Simulation summary

1. monoclinic Ca2Sn3PbTe6 (space group C2, monoclinic): hybrid DFT (HSE06) mean Pb–neighbor distance (6 nearest neighbors) 3.243 Å, mean Sn–neighbor distance (6 nearest neighbors) 3.195 Å
2. SnSi3 (space group Cmcm), -0.75% biaxial strain in the (100) plane: DFT (r2SCAN) mean atomic volume 23.1 Å3/atom
3. wurtzite indium nitride, uniaxially strained by +3% along [1-100]: DFT (r2SCAN) a-axis lattice constant 3.622 Å, lattice parameter c 5.684 Å, density ρ 6.765 g cm⁻³, mean nearest-neighbour distance 2.172 Å, shortest bond length from N to its first coordination sphere 2.172 Å, first-shell N bond distance (max.) 2.180 Å [measured: InN (hexagonal, P63mc): a = 3.548 Å (unstrained); unstrained InN (P63mc): density = 6.89 g/cm³ (298 K, Archimedean displacement)]
4. tetragonal AlB4N5 (space group I-4m2, tetragonal), at a pressure of 10 GPa: r2SCAN50 theoretical band-gap energy 7.65 eV
5. tetragonal YNi2Si2 (space group I4/mmm, tetragonal), under biaxial strain of +1% in the (110) plane: DFT (r2SCAN) mean atomic volume 15.0 Å3/atom [measured: unstrained YNi2Si2 (I4/mmm): volume = 14.97 Å³/atom (diffraction)]
6. chalcopyrite ZnSnAs2 (space group I-42d), -0.8% uniaxial strain along [001]: hybrid DFT (HSE06) (remark: without LO-TO splitting) highest phonon wavenumber at q = 0 (without LO–TO splitting) 236 1/cm
7. tetragonal Ti3Fe2Zn (space group P4/mmm, tetragonal): DFT (r2SCAN) density of electronic states g(E) within roughly 0.4 eV on either side of the Fermi level 0.477 states/eV per atom
8. rhombohedral HfZrGe2 (space group R-3m, rhombohedral): DFT (r2SCAN) formation energy -0.77 eV per atom
9. rhombohedral CsRb2SbF6 (space group R3, rhombohedral): hybrid DFT (HSE06) formation energy -2.66 eV per atom
10. hexagonal WMo4C5 (space group P-6m2, hexagonal): mBEEF (remark: doubtful: it includes the strain energy of another functional's geometry) formation energy -0.10 eV per atom
11. cubic Ca6SnS8 (space group Fm-3m, cubic): MS-B86bl formation energy -1.81 eV per atom
12. cubic TiTaNbAl (space group F-43m, cubic): PET-OMAD-S (machine-learned potential) mean atomic volume 16.7 Å3/atom
13. Ir4Ni (space group R-3m), -2% biaxial strain in the (0001) plane: PET-OMat-S (machine-learned potential) mean atomic volume 13.5 Å3/atom
14. monoclinic ZnCd3S2Se2 (space group Cm, monoclinic): rev-vdW-DF2 theoretical band-gap energy 0.70 eV
15. monoclinic GeSiS2Se2 (space group C2, monoclinic): SCAN+rVV10 directionally averaged hole effective mass (harmonic mean) 1.119 m₀
16. trigonal AcHgO6I (space group P312, trigonal), under biaxial strain of +3% in the (0001) plane, other dimensions fixed: DFT-PBEsol lowest Γ-point phonon frequency excluding acoustic modes (imaginary reported as negative) 41.44 1/cm
17. Ge3S4Te2 (space group P3m1): hybrid DFT (HSE06) theoretical band-gap energy 0.00 eV
18. SiO2 (space group Pna21): DFT (r2SCAN) a-axis lattice constant 5.057 Å, lattice parameter c 5.024 Å, density ρ 2.247 g cm⁻³, mean nearest-neighbour distance 1.612 Å [measured: SiO2 (γ-tridymite (orthorhombic)): density = 2.26 g/cm³ (293 K)]
19. bcc niobium, under biaxial strain of -1% in the (001) plane: DFT (r2SCAN) mean atomic volume 17.8 Å3/atom [measured: unstrained Nb (Im-3m): volume = 18.07 Å³/atom (diffraction)]
20. HgZn4Se4Te (space group Imm2): Stillinger-Weber (force field) mean atomic volume 25.0 Å3/atom
21. orthorhombic CaZr2SO8 (space group Cmmm, orthorhombic): hybrid DFT (HSE06) density ρ 4.676 g cm⁻³, mean nearest-neighbour distance 1.827 Å, a-axis lattice constant 6.348 Å, unit-cell edge length b 6.670 Å, lattice parameter c 6.418 Å, average distance from the S site to its 6 nearest neighbors 1.675 Å
22. Ti2ZnN MAX phase, under biaxial strain of -1% in the (0001) plane: TM density of electronic states g(E) within roughly 0.2 eV on either side of the Fermi level 0.576 states/eV per atom, elastic strain energy 2.861 meV/atom, average in-plane stress (tensile positive) -2.978 GPa
23. tetragonal ScCuSe2 (space group P-421m, tetragonal): GAM mean atomic volume 21.8 Å3/atom
24. orthorhombic SrCa2Zn2 (space group Cmmm, orthorhombic): DFT (r2SCAN) lowest Γ-point phonon frequency excluding acoustic modes (imaginary reported as negative) 70.26 1/cm
25. CaSn2 (space group P-3m1), +4.5% uniaxial strain along [11-20]: DFT (LDA) elastic strain energy 4.825 meV/atom, applied uniaxial stress (σ > 0 for tension) 1.113 GPa
26. FeAuF6 (space group R-3), +1.6% biaxial strain in the (10-10) plane, other dimensions held: r2SCAN+rVV10 maximum spin magnetic moment on a single atom 3.999 Bohr magnetons, elastic strain energy 1.962 meV/atom, average in-plane stress (tensile positive) 1.472 GPa
27. monoclinic InGaBAlSb4 (space group Pm, monoclinic): DFT (r2SCAN) density of electronic states g(E) within roughly 0.2 eV on either side of the Fermi level 0.034 states/eV per atom
28. cubic Na3TeF (space group Pm-3m, cubic), under biaxial strain of -2.4% in the (001) plane, other dimensions fixed: r2SCAN+D3(BJ) elastic strain energy 7.389 meV/atom, average in-plane stress (tensile positive) -2.500 GPa
29. monoclinic MgZnPb2Br8 (space group C2/m, monoclinic), uniaxially strained by -3% along [010]: PET-MAD-S 1.6+D3(BJ) (machine-learned potential) lowest Γ-point phonon frequency excluding acoustic modes (imaginary reported as negative) 29.91 1/cm
30. tetragonal HfZrGa (space group P4/nmm, tetragonal): r2SCAN+SOC density of electronic states g(E) within roughly 0.2 eV on either side of the Fermi level 0.860 states/eV per atom
31. Mg2CdO3 (space group P-3m1): DFT-PBEsol (remark: without LO-TO splitting) highest phonon wavenumber at q = 0 (without LO–TO splitting) 579 1/cm
32. WZrSiGe (space group Pmm2): hybrid DFT (HSE06) (remark: doubtful: it includes the strain energy of another functional's geometry) formation energy -0.16 eV per atom